SrGa2As2O2Te2 (R-3m) was studied in a learned potential, on a structure that the potential relaxed and DFT didn't, where its volume by a learned potential, on a structure that it relaxed and DFT didn't equals 23.27 Å³ per atom, its formation energy by a learned potential, on a structure that it relaxed and DFT didn't equals -1.241 eV per atom and its energy above rivals by a learned potential, on a structure that it relaxed and DFT didn't equals 134 meV per atom. Within r²SCAN, the (100) face of ordered Sn0.25Ge0.25Si0.5 (I212121) is found to have a surface energy of 1.07 J/m². Within AMSET (r²SCAN's bands fitted to HSE06's, with spin-orbit coupling), ordoñezite (ZnSb2O6) is found to have a mobility of electrons at 300 K by AMSET of 227 cm²/(V s), a peak power factor with electrons at 300 K by AMSET of 3.6 μW/(cm K²), a Seebeck coefficient with 10¹⁹ electrons per cm³ at 300 K by AMSET of -118 μV/K, a peak figure of merit with electrons at 300 K for an assumed lattice of 0.09, a mobility of electrons at 300 K by AMSET along the second-best axis of 210 cm²/(V s) and a rate at which polar phonons scatter electrons in the pure crystal at 300 K of 27.5 per ps. In experiments on it, the electron mobility is 30 cm²/(V s) (single crystal, 5e+17 carriers per cm³, 295 K, Hall mobility, Hall effect and resistivity in a PPMS). ordered Sr0.5Ca0.5O (R-3m) (temperature: 300) was studied in Boltzmann equation in PET-MAD, on a structure that the potential relaxed and DFT didn't, where its mean lattice thermal conductivity at 300 K by the Boltzmann equation in a learned potential equals 8.16 W/(m K), its lattice thermal conductivity in its best direction at 300 K by the Boltzmann equation in a learned potential equals 8.35 W/(m K), its lattice thermal conductivity in its worst direction at 300 K by the Boltzmann equation in a learned potential equals 7.80 W/(m K), its ratio of the best direction's lattice thermal conductivity to the worst's at 300 K by the Boltzmann equation in a learned potential equals 1.07, its mean lattice thermal conductivity with one isotope of each element at 300 K by the Boltzmann equation in a learned potential equals 8.21 W/(m K) and its mean width of the phonons, as a share of their frequency, at 300 K by the Boltzmann equation in a learned potential equals 2.58 %. Be2GeO4 (I-4) (temperature: 300) was studied in Boltzmann equation in r²SCAN, where its mean lattice thermal conductivity in r2SCAN at 300 K equals 56.7 W/(m K), its lattice thermal conductivity in its worst direction at 300 K by the Boltzmann equation in r2SCAN equals 51.97 W/(m K), its ratio of the best direction's lattice thermal conductivity to the worst's at 300 K by the Boltzmann equation in r2SCAN equals 1.14, its mean width of the phonons, as a share of their frequency, at 300 K by the Boltzmann equation in r2SCAN equals 0.40 % and its share of the lattice thermal conductivity that is tunnelling between modes at 300 K by the Boltzmann equation in r2SCAN equals 0.00 %. The (001) face of ordered InAs0.5P0.5 (P-4m2) was studied in r²SCAN+rVV10, where its surface energy equals 0.97 J/m². Within the Boltzmann equation for a metal (on r²SCAN's electron-phonon coupling, with PBEsol's spin-orbit correction), Ta3As2Se (P-62m) (spin-orbit: if heavy) is found to have a phonon-limited resistivity at 300 K of 19.59 μΩ cm, a phonon-limited resistivity at 300 K along the best direction in r2SCAN, with any correction for spin-orbit coupling of 15.62 μΩ cm, a ratio of the highest to the lowest resistivity by direction in r2SCAN, with any correction for spin-orbit coupling of 1.44, a mean free path of electrons at 300 K in r2SCAN, with any correction for spin-orbit coupling of 8.8 nm, a Drude lifetime of the electrons at 300 K in r2SCAN, with any correction for spin-orbit coupling of 15.4 fs and a resistivity at 300 K of a square wire 8 nm wide in r2SCAN, with any correction for spin-orbit coupling of 26.7 μΩ cm. Ti6Ru6AsP5 (P-62m) (spin-orbit: if heavy) was studied in isotropic Eliashberg theory in r²SCAN, where its superconducting temperature by isotropic Eliashberg theory equals 29.9 K. Ti3Ta2V4WO20 (Cm) was studied in r²SCAN+U, where its largest atomic moment equals 1.46 μB, its magnetisation equals 0.00 T and its lead of parallel spins over the best other order equals -7 meV per magnetic atom. Mg2NbB6 (P6/mmm) (spin-orbit: if heavy) was studied in r²SCAN, where its logarithmic mean energy of the phonons that couple in r2SCAN, with any correction for spin-orbit coupling equals 34.4 meV, its London penetration depth without defects in r2SCAN, with any correction for spin-orbit coupling equals 55 nm, its coherence length without defects in r2SCAN, with any correction for spin-orbit coupling equals 1238 nm, its spread of the superconducting gap over the Fermi surface in r2SCAN, with any correction for spin-orbit coupling equals 189 % and its product of λ and the phonons' mean square energy in r2SCAN, with any correction for spin-orbit coupling equals 1146 meV². Ir2SiS3 (P21) was studied in HSE06, where its volume equals 15.2 Å³ per atom. IOF5 (I4) was studied in HSE06+D3, where its volume equals 17.0 Å³ per atom. Hf2TiC3 (P-3m1) was studied in r²SCAN, where its phonon-limited resistivity at 300 K equals 14.2 μΩ cm. Within HSE06, 3R-CuRhO2 (temperature: 300) is found to have a lattice thermal conductivity along c at 300 K by the Boltzmann equation in HSE06 of 99.98 W/(m K). Within r²SCAN+U+rVV10, K5MnZrTaO5F6 (P4/nmm) is found to have a volume of 15.1 Å³ per atom. Within AMSET without the carriers' screening of phonons (r²SCAN's bands fitted to HSE06's, with spin-orbit coupling), ordered SiTe0.5S0.5 (P1) (temperature: 900, bands: hse06, carriers: holes, doping: 19) is found to have a Seebeck coefficient with 10¹⁹ holes per cm³ at 900 K by AMSET of 498 μV/K, a peak power factor with holes at 900 K by AMSET of 16.7 μW/(cm K²), a peak power factor with holes at 900 K by AMSET along the best axis of 50.3 μW/(cm K²), a ratio of the best axis's peak power factor with holes at 900 K by AMSET to the worst axis's at that doping of 64.4 and a peak figure of merit with holes at 900 K for an assumed lattice of 0.83.